[CHGNet 0.3.0 (machine-learned potential)] Mo4W3 in Fmmm, +1.6% (001) biaxial strain: volume = 16.2 Å³/atom
[rigid-ion Morse (force field)] Sn2TiSi3O12 in P2, -1% (100) biaxial strain: volume = 16.0 Å³/atom
[DFT (PBE)] indium mononitride, under 0.5 GPa: volume = 16.1 Å³/atom; vs measured: InN (P63mc) at ambient pressure: volume 15.39 Å³/atom (diffraction)
[SevenNet-0 (machine-learned potential)] nickel(II) chromate in Pnma: volume = 12.7 Å³/atom; vs measured: NiCrO4 (Cmcm): volume 11.51 Å³/atom (diffraction)
[DFT (PBEsol)] Al7Pd3 in Im-3m: volume = 16.5 Å³/atom
[revTPSS] tungsten diarsenide in P6222: volume = 15.8 Å³/atom
[RPBE] zinc-blende ZnSe in F-43m, -1% uniaxial strain along [111]: volume = 24.3 Å³/atom; vs measured: unstrained ZnSe (F-43m): volume 22.55 Å³/atom (diffraction)
[GFN1-xTB (tight binding)] nevskite (bismuth monoselenide) in P-3m1, -4.5% (0001) biaxial strain: volume = 25.9 Å³/atom; vs measured: unstrained BiSe (Fm-3m): volume 26.87 Å³/atom (diffraction)
[PET-OMat-S (machine-learned potential)] ordered NiGe0.25Si0.75 in Pm: volume = 12.5 Å³/atom
[DFT (PBE)] zinc-blende CdTe in F-43m: volume = 36.4 Å³/atom; vs measured: volume 34.01 Å³/atom (diffraction)
[MACE-MPA-0 (machine-learned potential)] BaPbTi2O6 in Pmm2 (remark: doubtful: it relaxed to a cell whose proportions differ from the given one's by over 8%): volume = 13.9 Å³/atom
[r2SCAN meta-GGA] indium metal in I4/mmm: volume = 26.3 Å³/atom; vs measured: volume 26.14 Å³/atom (diffraction)
[DFT (PBEsol)] NiCo3Si8 in Cmmm: volume = 12.6 Å³/atom
[GFN1-xTB (tight binding)] InGa3N3As in P3m1: volume = 16.4 Å³/atom
[rev-vdW-DF2] CuNiO4 in Amm2: volume = 9.2 Å³/atom
[DFT (PBE)] Cd3Mg2SeTe4 in Cm, under uniaxial strain of +3% in the [010] direction: volume = 34.3 Å³/atom
[PET-OMat-S (machine-learned potential)] Ga3Al3Sb4As2 in Pmm2: volume = 27.9 Å³/atom
[PET-MAD-S 1.6 (machine-learned potential)] Zr4GeSb7 in Pm, -0.8% biaxial strain in the (001) plane: volume = 23.3 Å³/atom
[DFT (PBE)] ZnCa2Ge in Fmmm: volume = 23.8 Å³/atom
[DFT (PBEsol)] MoNb in Cmmm: volume = 16.4 Å³/atom
[DFT (PBEsol)] D022 Pt3V in I4/mmm, under uniaxial strain of -1% in the [110] direction: volume = 14.4 Å³/atom; vs measured: unstrained Pt3V (I4/mmm): volume 14.36 Å³/atom (diffraction)
[DFT (PBEsol)] AgLaO2 in R-3m, under 10 GPa: volume = 17.4 Å³/atom
[DFT (PBEsol)] Pb2SnSi3Ge6 in P31m, -2.4% (0001) biaxial strain: volume = 24.6 Å³/atom
[MACE-MPA-0 (machine-learned potential)] Al3Pt2 in P-3m1, -0.8% (0001) biaxial strain: volume = 16.0 Å³/atom